At the DFT-r2SCAN level, the copper oxide Cu$_{8}$O$_{7}$ [I$\bar{4}$m2] shows a net magnetic moment μ of 0.00 μB per atom.
According to r²SCAN+U, ZnFeSi2O6 [C2/c] has a net magnetic moment μ of 0.00 μB per atom.
According to r²SCAN+U, the barium manganese niobium oxide Ba$_{3}$MnNb$_{2}$O$_{9}$ [P$\bar{3}$m1] has a net magnetic moment μ of 0.00 μB per atom. When it is measured, the saturation moment per atom is 0.3267 μB (polycrystal, in a saturating field, 1.5 K, dc magnetization up to 35 T).
At the r²SCAN+U+rVV10 level, C2H14CuF8N2O4V2 [P-1] shows a net magnetic moment μ of 0.03 μB per atom.
At the r²SCAN+U level, Cr3(P2O7)2 [P-1] shows a net magnetic moment μ of 0.10 μB per atom.
At the DFT-r2SCAN level, the calcium copper oxide Ca$_{2}$CuO$_{3}$ [Immm] shows a net magnetic moment μ of 0.00 μB per atom.
At the r²SCAN+U level, Li2FeSiO4 [Pmn21] shows a net magnetic moment μ of 0.00 μB per atom.
At the r²SCAN+U level, the tantalum molybdenum oxide Ta$_{2}$MoO$_{6}$ [P$\bar{3}$1m] shows a net magnetic moment μ of 0.00 μB per atom.
According to DFT-r2SCAN, the manganese nickel phosphide MnNiP [P$\bar{6}$2m] has a net magnetic moment μ of 0.00 μB per atom.
According to DFT-r2SCAN, the barium strontium copper fluoride BaSr$_{2}$CuF$_{8}$ [P$\bar{1}$] has a net magnetic moment μ of 0.08 μB per atom.
According to r²SCAN+U, MgMnTi(PO$_{4}$)$_{3}$ [Cc] has a net magnetic moment μ of 0.22 μB per atom.
According to r²SCAN+U, Li3Ni2SbO6 [C2/m] has a net magnetic moment μ of 0.00 μB per atom.